First-principles data

Crystal	Space group	Theory	Result	experiment
Fe2O3	C2/m	r2SCAN+U	calculated bandgap 2.2 eV	Fe2O3 (rhombohedral corundum, R-3c): band gap 2.06 eV (powder, UV-vis diffuse reflectance)
Rb₂CuNbTe₄ (rubidium copper niobium telluride)	Pca2₁	r2SCAN	net spin moment 0.0 μB per atom	-
PbS3	P21/m	optB86b-vdW	net spin moment 0.0 μB per atom	-
KBaBiUO₇	Imma	the learned potential PET-OMATPES, at its own relaxed structure and not DFT's	mean atomic volume of the MLFF-optimized structure 16.36 Å³/atom; MLIP formation energy (MLIP-relaxed structures) -2.478 eV atom⁻¹; ΔE_MLIP vs. competing phases (all phases MLIP-relaxed) 10 meV/atom	-